We ran DFT-r2SCAN on Al5P2Sb2As (P1) and found that its ε(0) is 10.8.
When indium (#139) is calculated with sX-LDA, the theoretical E_g is 0.00 eV. In the lab, it shows a band gap of 0 eV (a metal, no gap).
We ran PBEsol+DMFT on WMoSi (#59) and found that its largest local d moment surviving at long times in the paramagnet is 0.106 μB, its largest instantaneous d-shell magnetic moment is 1.726 μB and its ratio of the quasiparticle effective mass to the band mass is 1.089.
When BaAl2O4 (P6322) is calculated with RPA@r²SCAN, the formation enthalpy is -3.39 eV per atom. In the lab, BaAl2O4 (P63) shows a formation enthalpy of -2324 kJ/mol (298 K, Kubaschewski's thermochemical tables).
We ran PET-OMAD-S (machine-learned potential) on PbLaO2Br (#107) and found that its cell volume per atom is 21.3 A^3/atom.
We ran OFR2 on Sc3Al (#139) (in the Sc3Ga lattice) and found that its DOS within ~0.2 eV of E_F is 1.023 states/eV per atom and its mean Fermi speed is 1.762 10⁵ m/s.
When Fe2SnGe (#225) (in the Fe2AlGe lattice) is calculated with DFT-PBEsol, the mean distance to the closest neighbouring atom is 2.450 angstrom and the average nearest-neighbor distance at the 8-coordinate Sn site is 2.450 angstrom.
We ran DFT-HSE06 on Mg3Cd3Se5Te (P3m1) (remark: without LO-TO splitting) and found that its ω_max(Γ) is 312 cm⁻¹.
We ran DFT-PBEsol on Li2HgGeS2Se2 (C2) and found that its cell volume per atom is 22.4 A^3/atom.
We ran DFT-PBEsol on CuCo5 (P-62m) and found that its DOS within ~0.2 eV of E_F is 0.734 states/eV per atom, its spin polarisation of the electronic states near the Fermi level is -57.07 % and its maximum local spin moment is 1.638 μB.
We ran DFT-PBEsol on ilmenite cadmium metastannate (#148) (+1.5% uniaxial deformation along [11-20]) and found that its theoretical E_g is 1.03 eV. When unstrained CdSnO3 (ilmenite, R-3) is measured, the band gap is 3.07 eV.
We ran DFT-PBEsol on Ga3Al3N5As (P3m1) and found that its frequency of the lowest Γ-point optical mode (negative values denote imaginary frequencies) is 47.78 cm⁻¹.
We ran PBE0 on SrCaYAgSe4 (#10) and found that its theoretical minimum direct band gap is 2.936 eV.
We ran DFT-HSE06 on CaInSeS (R3m) (remark: without LO-TO splitting) and found that its ω_max(Γ) is 222 cm⁻¹.
We ran HISS on delta-Al3Ni2 (-2% uniaxial deformation along [11-20]) and found that its cell volume per atom is 13.2 A^3/atom.
When SrInGeH (#156) (in the SrInSnH lattice) is calculated with B3PW91 (remark: doubtful), the theoretical minimum direct band gap is 0.848 eV.
When tau-MnAl (P4/mmm) (+1% uniaxial strain along [100], other dimensions held) is calculated with DFT-HSE06 (remark: doubtful; without LO-TO splitting), the ω_max(Γ) is 266 cm⁻¹.
We ran DFT-r2SCAN on BaPtWO6 (#149) (remark: doubtful) and found that its CBM effective mass is 2.36 m_0.
We ran DFT-PBEsol on CaCo2Si2N (#139) and found that its C33 is 333.6 GPa, its C44 is 62.47 GPa, its ν_VRH is 0.332, its longitudinal sound velocity v_l (polycrystalline) is 7.043 km/s, its S-wave velocity of the polycrystalline material is 3.530 km/s and its Debye temperature from elastic constants is 496.4 K.
We ran DFT-r2SCAN on La2Cd4Zn2GaSn (C222) (on the lattice of La2Au4Zn2GaSn) and found that its mean distance to the closest neighbouring atom is 2.760 angstrom and its average nearest-neighbor distance at the 5-coordinate Cd site is 2.657 angstrom.
When bismuth indate (#161) is calculated with DFT-PBEsol, the cell volume per atom is 14.3 A^3/atom. In the lab, BiInO3 (Pna21) shows a volume of 13.99 Å³/atom (diffraction).
We ran DFT-HSE06 on InSnSb (#156) (remark: without LO-TO splitting) and found that its ω_max(Γ) is 129 cm⁻¹.
When MgHg4STe4 (I-4m2) (at 6 GPa) is calculated with DFT-HSE06, the cell volume per atom is 29.6 A^3/atom.
We ran GFN1-xTB (tight binding) on Al5P2As2Sb (#160) and found that its cell volume per atom is 22.1 A^3/atom.
When Cd2HgZnS4 (#160) (+1% uniaxial deformation along [1-100]) is calculated with DFT-HSE06 (remark: without LO-TO splitting), the ω_max(Γ) is 322 cm⁻¹.
We ran HSEsol on NbTi3Si4 (#6) and found that its cell volume per atom is 14.4 A^3/atom.
We ran DFT-PBEsol on Y2SSe2 (#71) and found that its formation enthalpy is -1.96 eV per atom.
We ran DFT-PBEsol on SrMgAl3 (#119) and found that its DOS within ~0.2 eV of E_F is 0.270 states/eV per atom, its G_Hill is 38.23 GPa, its polycrystalline Young's modulus (Hill) is 91.77 GPa, its C11 is 85.29 GPa, its C12 is 34.21 GPa and its C13 is 27.16 GPa.
When AlB2-type NbB2 (P6/mmm) is calculated with DFT-PBEsol, the cell volume per atom is 9.1 A^3/atom.
We ran HISS on inverse Heusler Mn2RuSn (#216) ((111) in-plane biaxial strain of -1.5%) and found that its DOS within ~0.2 eV of E_F is 0.285 states/eV per atom, its spin polarisation of the electronic states near the Fermi level is 42.97 % and its maximum local spin moment is 4.278 μB.
When KCaI2Br (#63) is calculated with vdW-DF-C09, the theoretical E_g is 3.55 eV.
When BeCu2I4 (#121) is calculated with DFT (LDA), the frequency of the lowest Γ-point optical mode (negative values denote imaginary frequencies) is 55.22 cm⁻¹.